Simulation summary

## triclinic S2Se2TeTi [#2]
rVV10 results
volume: 24.2 A^3/atom

## orthorhombic AlCuZn2 [#65]
PET-OMat-S (machine-learned potential) results
wavenumber of the lowest-lying optical phonon at the Brillouin zone centre (negative if imaginary): 93.46 cm-1

## cubic Fe7Ga [#225]
r2SCAN meta-GGA results
calculated density: 7.852 g/cc
nearest-neighbor distance averaged over all atoms: 2.582 Å
a: 7.304 Å
⟨dNN⟩ (Fe site, 12-fold coordination): 2.582 Å

## monoclinic Hf2SSe5Zr [#8]
r²SCAN+D3(BJ) results
volume: 24.9 A^3/atom

## rhombohedral ordered Cd0.8Hg0.2Te [#160], +1.5% [11-20]/[0001] shear strain
HSE06 hybrid DFT results
computed direct gap Eg,dir: 0.973 eV
energy relative to the unstrained structure: 0.324 meV/atom
shear stress component: 0.196 GPa
experimental value: unstrained Cd0.8Hg0.2Te (alloy, F-43m): band gap = 1.05 eV (300 K, optical transmission)

## tetragonal ordered Ca4Sn0.5Ge0.5P [#139], under an applied pressure of 2 GPa
HSE06 hybrid DFT results
wavenumber of the lowest-lying optical phonon at the Brillouin zone centre (negative if imaginary): 76.28 cm-1

## tetragonal AgNi2Si [#140]
r2SCAN meta-GGA results
calculated density: 8.299 g/cc
nearest-neighbor distance averaged over all atoms: 2.352 Å
a: 5.260 Å
length of lattice vector c: 7.328 Å
⟨dNN⟩ (Ag site, 12-fold coordination): 2.654 Å

## orthorhombic Al2InN3 [#44], +1% biaxial strain parallel to (010)
PET-MAD-S 1.6 (machine-learned potential) results
energy relative to the unstrained structure: 3.008 meV/atom
mean in-plane normal stress in the tension-positive convention: 3.945 GPa

## trigonal Se6Sn2Ti [#162]
DFT-LDA results
electronic DOS in a window of about ±0.2 eV centered on the Fermi energy: 0.459 states/eV per atom

## hexagonal CNiTi [#189]
DFT (PBEsol) results
computed energy band gap: 0.00 eV

## orthorhombic ordered Sc0.5Al0.5N [#31]
HSEsol results
computed direct gap Eg,dir: 3.730 eV

## rhombohedral Ge3Pb5 [#160]
DFT-LDA results
formation enthalpy: 0.33 eV/atom